FePb2SeTe2 (space group C2/m) was studied in PBEsol+DMFT, where its largest long-lived d-shell local moment in the paramagnetic state equals 2.833 μB and its maximum equal-time d-shell moment equals 2.972 μB. TiFe2Al (space group P4/mmm) was studied in BEEF-vdW, where its electronic density of states near the Fermi level (within about 0.2 eV) equals 0.949 states/eV per atom, its mean Fermi velocity ⟨v_F⟩ equals 2.378 10⁵ m/s, its spin polarization near E_F equals -57.08 %, its largest atomic spin magnetic moment equals 0.455 μB, its MAE per atom (> 0 for easy axis) equals 0.008 meV atom⁻¹ and its E_MCA/V (easy axis positive) equals 0.109 MJ/m³. VTiTaB3 (space group Imm2) was studied in PET-OMat-S (machine-learned potential), where its bulk modulus K equals 220 GPa. AuCuIn2Sb4 (space group P3m1) was studied in DFT (PBEsol) (remark: doubtful), where its electronic density of states near the Fermi level (within about 0.2 eV) equals 0.446 states/eV per atom. 4H-Ge (space group P6_3/mmc) was studied in optB88-vdW (remark: doubtful: differences from other cells or methods may come from unequal k-meshes, smearings or other settings; without LO-TO splitting), where its highest-frequency Γ mode without LO–TO splitting equals 267 cm-1. Experimentally, Ge (diamond cubic, Fd-3m) has a highest zone-centre phonon of 300.5 cm⁻¹ (300 K, micro-Raman spectroscopy). Within MS2, Zr2AuAl3 (space group R-3m) is found to have an electronic density of states near the Fermi level (within about 0.2 eV) of 0.683 states/eV per atom. Within HSE06+D3, CS2 (space group P42/mnm) (at 3 GPa) is found to have a calculated smallest valence-to-conduction band gap at the same k-point of 3.364 eV. Pb3Hg2S4Te (space group R3m) (pressure: 6 GPa) was studied in r2SCAN meta-GGA, where its electronic density of states near the Fermi level (within about 0.2 eV) equals 0.053 states/eV per atom.